InGaSSe (space group R3m)
functional: PBEsol+D3(BJ)
cell volume per atom: 24 Å³/atom

MgGaInO4 (space group R3m, no. 160)
functional: MACE-MPA-0 (machine-learned potential)
cell volume per atom: 12 Å³/atom

Ga3YN4 (space group Pm, no. 6)
functional: r²SCAN
cell volume per atom: 13 Å³/atom

Al10CuLiO16 (space group P2/m, no. 10)
functional: rigid-ion Morse (force field)
cell volume per atom: 9 Å³/atom

In4NPAs2 (space group Cm, no. 8)
functional: PET-OMat-S (machine-learned potential)
cell volume per atom: 25 Å³/atom

Au4Cu (space group C2/m)
functional: EAM (force field)
cell volume per atom: 16 Å³/atom

tetradymite-type Bi2SeTe2 (space group R-3m, no. 166)
functional: PBE+D3
cell volume per atom: 33 Å³/atom

MnFe6 (space group C2/m)
functional: CHGNet 0.3.0 (machine-learned potential)
cell volume per atom: 10 Å³/atom

PtReS2Te2 (space group Imm2, no. 44)
functional: PET-MAD-S 1.6 (machine-learned potential)
cell volume per atom: 24 Å³/atom

Ga3AlN4 (space group Cm)
functional: r²SCAN
cell volume per atom: 11 Å³/atom

Sn2Hf2S3Se5 (space group Pm, no. 6)
functional: PBE+D3(BJ)
cell volume per atom: 24 Å³/atom

γ-cuprous chloride
functional: GGA-PBEsol
cell volume per atom: 19 Å³/atom
observed: volume 19.90 Å³/atom (diffraction)